{"formula": "CuGeB6", "sg": "#64", "xc": "r2SCAN", "formation energy [eV atom⁻¹]": 0.08}
{"formula": "KPa2ScP4", "sg": "#166", "xc": "r2SCAN", "formation energy [eV atom⁻¹]": -1.29}
{"formula": "ZrSb2 (zirconium diantimonide)", "sg": "#140", "xc": "r2SCAN", "formation energy [eV atom⁻¹]": -0.60}
{"formula": "Mo2Te3Se", "sg": "R3m", "xc": "r2SCAN+rVV10", "formation energy [eV atom⁻¹]": -0.39}
{"formula": "TiO(SO4) (titanium oxysulfate)", "sg": "#62", "xc": "r2SCAN", "formation energy [eV atom⁻¹]": -2.20, "expt.": "TiO(SO4) (phase not stated): formation enthalpy -1637 kJ/mol (298 K)"}
{"formula": "TiNiZn2", "sg": "#216", "xc": "r2SCAN", "formation energy [eV atom⁻¹]": -0.31}
{"formula": "Sc6Ni12IrPt3Si7", "sg": "#160", "xc": "r2SCAN", "formation energy [eV atom⁻¹]": -0.83}
{"formula": "Ba3Hg(PF6)8", "sg": "#38", "xc": "r2SCAN", "formation energy [eV atom⁻¹]": -2.98}
{"formula": "Co4Sc3Cr2V3O16", "sg": "#1", "xc": "r2SCAN", "formation energy [eV atom⁻¹]": -2.48}
{"formula": "Zn3(BO3)2 (zinc orthoborate)", "sg": "#2", "xc": "HSE06", "formation energy [eV atom⁻¹]": -2.02}
{"formula": "NaCdInI4", "sg": "#62", "xc": "r2SCAN", "formation energy [eV atom⁻¹]": -0.87}
{"formula": "SrSc2Te4", "sg": "#62", "xc": "r2SCAN+rVV10", "formation energy [eV atom⁻¹]": -1.62}
{"formula": "AuPS", "sg": "#62", "xc": "r2SCAN", "formation energy [eV atom⁻¹]": -0.20}
{"formula": "geikielite (MgTiO3)", "sg": "R-3", "xc": "r2SCANh", "formation energy [eV atom⁻¹]": -3.27, "expt.": "formation enthalpy -3.26 eV/atom (298 K, Kubaschewski's thermochemical tables)"}
{"formula": "YbIr3B", "sg": "#221", "xc": "r2SCAN", "formation energy [eV atom⁻¹]": -0.56}
{"formula": "Ca2AsN", "sg": "I4/mmm", "xc": "r2SCAN", "formation energy [eV atom⁻¹]": -1.09}
{"formula": "B4O3N2", "sg": "Cmcm", "xc": "r2SCAN", "formation energy [eV atom⁻¹]": -1.98}
{"formula": "Co3Rh4Ge", "sg": "I4/mmm", "case": "no spin", "xc": "r2SCAN", "formation energy [eV atom⁻¹]": 0.10}
{"formula": "KCu4Au4", "sg": "#65", "xc": "r2SCAN+rVV10", "formation energy [eV atom⁻¹]": -0.03}
{"formula": "LaCrN3", "sg": "#15", "xc": "MS2", "formation energy [eV atom⁻¹]": -0.87}
{"formula": "NaAl3Si2F18", "sg": "P-3m1", "xc": "r2SCAN", "formation energy [eV atom⁻¹]": -3.56}
{"formula": "Rb2LiAlAs2", "sg": "#51", "xc": "HSE06+D3", "formation energy [eV atom⁻¹]": -0.59}
{"formula": "Zn16GaGe8Si8As31", "sg": "#1", "xc": "r2SCANh", "formation energy [eV atom⁻¹]": -0.24}
{"formula": "Cd2ZnSe3", "sg": "#62", "xc": "r2SCAN+rVV10", "formation energy [eV atom⁻¹]": -0.72}
{"formula": "NbFeGe2", "sg": "Pbam", "xc": "r2SCAN", "formation energy [eV atom⁻¹]": -0.22}
{"formula": "Hf11Sn2N10", "sg": "#194", "xc": "r2SCAN", "formation energy [eV atom⁻¹]": -1.67}
{"formula": "Cs2Cd2AsTeCl", "sg": "#107", "xc": "r2SCAN", "formation energy [eV atom⁻¹]": -1.09}
{"formula": "TlGa11Sb12", "sg": "P3m1", "xc": "r2SCAN+rVV10", "formation energy [eV atom⁻¹]": -0.17}
{"formula": "YAlTe", "sg": "P-3m1", "xc": "r2SCAN", "formation energy [eV atom⁻¹]": -0.87}
{"formula": "HgIn2SnP4", "sg": "#82", "xc": "PBEsol", "formation energy [eV atom⁻¹]": -0.09}
{"formula": "TiTa2CO2", "sg": "#6", "xc": "r2SCAN", "formation energy [eV atom⁻¹]": -1.73}
{"formula": "Li3LaN2", "sg": "#122", "xc": "r2SCAN", "formation energy [eV atom⁻¹]": -0.68}